When Sr4SbNTe (Cmcm) is calculated with r²SCAN+rVV10, the main component V_zz of the EFG tensor at Sb is -7.06 ×10²¹ V/m², the antimony electric field gradient (EFG) asymmetry parameter is 0.12, the magnitude of the Sb quadrupole coupling constant is 92.6 MHz, the highest ν_NQR(Sb) is 27.7 MHz, the main component V_zz of the EFG tensor at N is 2.13 ×10²¹ V/m² and the nitrogen electric field gradient (EFG) asymmetry parameter is 0.05.
When C2 N2 O1 Sc6 (C2/m, monoclinic) is calculated with DFT (r2SCAN), the interband contribution to ε_2 at 3 eV is 6.5 and the interband contribution to ε_2 at 5 eV is 7.9.
We ran r²SCAN shifted to the HSE06 gap on Li3 Na1 O6 Te1 Zn1 (C2, monoclinic) and found that its threshold energy for direct absorption of 1 per micrometer is 5.47 eV, its calculated absorption threshold measured from the band-gap energy is 0.81 eV, its threshold energy for direct absorption of 10 per micrometer is 5.94 eV, its coefficient of direct absorption for 589 nm light is 0.00 per μm and its theoretical maximum power conversion efficiency of a 0.5 μm thick solar cell from direct absorption is 0.0 %.
We ran DFT (r2SCAN) on Au4 Ca2 Mg1 Sr1 (R-3m, rhombohedral) and found that its main component V_zz of the EFG tensor at Sr is -1.45 ×10²¹ V/m², its strontium electric field gradient (EFG) asymmetry parameter is 0.00, its magnitude of the Sr quadrupole coupling constant is 10.7 MHz, its highest ν_NQR(Sr) is 1.78 MHz, its main component V_zz of the EFG tensor at Ca is 2.44 ×10²¹ V/m² and its calcium electric field gradient (EFG) asymmetry parameter is 0.00.
We ran DFT (r2SCAN) on Co4 La1 Zn8 (I4/mmm, tetragonal) (remark: metallic, and in good metals electrons carry most of the heat) and found that its K/G is 2.85, its longitudinal sound velocity is 4.42 km/s, its speed of sound (transverse waves) is 2.16 km/s, its mean acoustic wave velocity is 2.43 km/s, its Debye temperature T_D is 296 K and its minimum lattice thermal conductivity κ_min is 0.82 W/m-K.
When Ba2 O1 Te1 (P4/nmm, tetragonal) is calculated with GW (G₀W₀@r²SCAN), the calculated bandgap energy is 3.26 eV. In the lab, Ba2 O1 Te1 (P4/nmm) shows an optical gap of 3.0 eV (approximate value).
When Zr2CoZn (P4/mmm) is calculated with DFT (r2SCAN), the E_form is -0.30 eV/atom.
When Ti5 W1 Zn4 (P4/mmm, tetragonal) is calculated with DFT (r2SCAN), the atomic volume is 15.6 Å^3/atom.
We ran DFT (r2SCAN) on Ti3PdZn4 (P4/mmm) and found that its unscreened plasma frequency is 2.48 eV, its rms band velocity at the Fermi level is 3.00 ×10⁵ m/s, its interconnect figure of merit ρλ is 25.0 ×10⁻¹⁶ Ω m², its smallest principal plasma frequency is 0.73 eV, its maximum plasma energy ħω_p is 2.99 eV and its resistivity–mean free path product along the best axis is 17.4 ×10⁻¹⁶ Ω m².
We ran DFT (r2SCAN) on Fe1 Hf2 Ir1 (P4/mmm, tetragonal) and found that its nearest-neighbour Hf–Fe distance is 2.74 Å and its nearest-neighbour Hf–Ir distance is 2.82 Å.
When Bi1 O3 Rh1 (R3c, rhombohedral) is calculated with hybrid DFT (HSE06), the calculated smallest direct gap is 2.36 eV, the calculated E_g^SOC is 1.83 eV and the calculated direct band gap with SOC is 2.33 eV. Experiment gives Bi1 O3 Rh1 (Pnma) a band gap of 1.3 eV (powder, diffuse reflectance).
We ran DFT (r2SCAN) on As4 La2 Ni3 Ru1 (P-4m2, tetragonal) and found that its partial DOS of La 5d states at E_F per eV and La atom is 0.27, its partial DOS of La 4f states at E_F per eV and La atom is 0.058, its partial DOS of Ni 3d states at E_F per eV and Ni atom is 0.25, its partial DOS of Ru 4d states at E_F per eV and Ru atom is 0.72, its partial DOS of As 4s states at E_F per eV and As atom is 0.022 and its partial DOS of As 4p states at E_F per eV and As atom is 0.17.
When Ba3Pd9SbP2 (P-3m1) is calculated with DFT (r2SCAN), the absorption cross section per unit volume of a small sphere in water from 400 to 700 nm is 18 μm²/μm³ and the absorption cross section per unit volume of a small sphere in water from 700 to 1350 nm is 8.1 μm²/μm³.
When La4 S3 Sb1 (Pmmm, orthorhombic) is calculated with r²SCAN+rVV10 (remark: metallic, and in good metals electrons carry most of the heat), the K/G is 1.86, the longitudinal sound velocity is 4.75 km/s, the speed of sound (transverse waves) is 2.66 km/s, the mean acoustic wave velocity is 2.96 km/s, the Debye temperature T_D is 291 K and the minimum lattice thermal conductivity κ_min is 0.61 W/m-K.
We ran DFT (r2SCAN) on In2 Mg1 Rh3 (Cmmm, orthorhombic) and found that its spectral width of the hyperbolic regime is 0.00 eV and its average interband contribution to Im(ε) in the 800–2500 nm range is 23.
When Sc2Zr3NbN6 (C2/m) is calculated with DFT (r2SCAN), the elastic tensor component C44 is 188 GPa, the elastic tensor component C55 is 188 GPa, the elastic tensor component C66 is 158 GPa, the elastic tensor component C15 is -30.0 GPa, the elastic tensor component C25 is 28.4 GPa and the elastic tensor component C35 is 3.6 GPa.
We ran DFT (r2SCAN) on Al12 Ba1 Pd6 (R-3m, rhombohedral) and found that its colour parameter L* is 81, its a* (CIELAB colour) is 0.00, its colour coordinate b* is -1 and its C* (CIELAB color) is 1.
When YPt4Cu (F-43m) is calculated with DFT (r2SCAN), the interband contribution to ε_2 at 0.5 eV is 40, the interband contribution to ε_2 at 0.75 eV is 41, the interband contribution to ε_2 at 1 eV is 44, the interband contribution to ε_2 at 1.25 eV is 40, the interband contribution to ε_2 at 1.5 eV is 25 and the interband contribution to ε_2 at 2 eV is 24.
We ran DFT (r2SCAN) on Al1 Na1 O4 Si1 (P213, cubic) and found that its energy separation between the two highest valence bands is 0.00 eV.
We ran DFT (r2SCAN) on KClO3 phase II (R3m) and found that its hole effective mass m_h* in the (001) plane is 4.5 m₀ and its m_h* (∥ c) is 1.7 m₀.
We ran r²SCAN+U+rVV10 on Ba1 Cl8 Mn1 Sr2 (P2/m, monoclinic) and found that its effective mass of holes in a direction inclined at 7° to [101] is 1.5 m₀, its effective mass of holes in a direction inclined at 8° to [10−1] is 16 m₀ and its m_h* along b is 40 m₀.
We ran DFT (r2SCAN) on Ce1 Ge1 O1 Zn1 (P4/nmm, tetragonal) and found that its occupation n_5d per Ce atom is 1.6, its centre of gravity of the occupied Ce 5d states with respect to the Fermi energy is -4.50 eV, its occupation n_4f per Ce atom is 1.1, its centre of gravity of the occupied Ce 4f states with respect to the Fermi energy is -1.27 eV, its occupation n_3d per Zn atom is 9.9 and its centre of gravity of the occupied Zn 3d states with respect to the Fermi energy is -7.58 eV.
When Ca1 Pd1 Y1 (C2/m, monoclinic) is calculated with DFT (r2SCAN), the K is 47.4 GPa.
When Ca1 Mg1 Sb1 (I4/mmm, tetragonal) is calculated with r²SCAN+rVV10, the atomic volume is 26.4 Å^3/atom.
We ran DFT (r2SCAN) on Co6 Hf2 Ta5 (R-3m, rhombohedral) and found that its main component V_zz of the EFG tensor at Hf is -23.7 ×10²¹ V/m², its hafnium electric field gradient (EFG) asymmetry parameter is 0.04, its magnitude of the Hf quadrupole coupling constant is 1931 MHz, its highest ν_NQR(Hf) is 414 MHz, its main component V_zz of the EFG tensor at Co is 3.17 ×10²¹ V/m² and its cobalt electric field gradient (EFG) asymmetry parameter is 0.57.
When the 237Np Mössbauer spectrum of SrNp4O12 (C2/m) is calculated with DFT (r2SCAN), the mean isomer shift δ with respect to NpAl2 is -45 mm/s.
When Zr4C2Se (R-3m) is calculated with DFT (r2SCAN), the interband contribution to ε_2 at 3 eV is 9.4 and the interband contribution to ε_2 at 5 eV is 9.9.
When Co1 O2 Se2 Sr2 Zn1 (P3m1, trigonal) is calculated with DFT (r2SCAN), the energy above the hull (EAH) is 15 meV/atom, the cohesive energy (E_coh) is 4.45 eV/atom and the density ρ is 4.99 g/cm³.
We ran DFT (r2SCAN) on La2Ru2Zn2C (C2/m) and found that its N(E_F) is 0.59 per eV per atom.
When C7H15NaO7Te (P21) is calculated with r²SCAN+rVV10, the elastic tensor component C11 is 37.5 GPa, the elastic tensor component C12 is 11.8 GPa, the elastic tensor component C13 is 12.9 GPa, the elastic tensor component C22 is 32.0 GPa, the elastic tensor component C23 is 12.5 GPa and the elastic tensor component C33 is 31.5 GPa.
We ran DFT (r2SCAN) on Mg1 Ni3 Si2 (P63/mmc, hexagonal) (remark: metallic, and in good metals electrons carry most of the heat) and found that its electronic heat conductivity λ_e at room temperature by the Wiedemann–Franz–Lorenz law is 68 W/m-K, its K/G is 1.86, its longitudinal sound velocity is 6.36 km/s, its speed of sound (transverse waves) is 3.56 km/s, its mean acoustic wave velocity is 3.96 km/s, its Debye temperature T_D is 512 K and its minimum lattice thermal conductivity κ_min is 1.4 W/m-K.
When Mo3 Zr1 (P4/mmm, tetragonal) is calculated with DFT (r2SCAN), the maximum ρλ over the transport axes is 7.96 ×10⁻¹⁶ Ω m².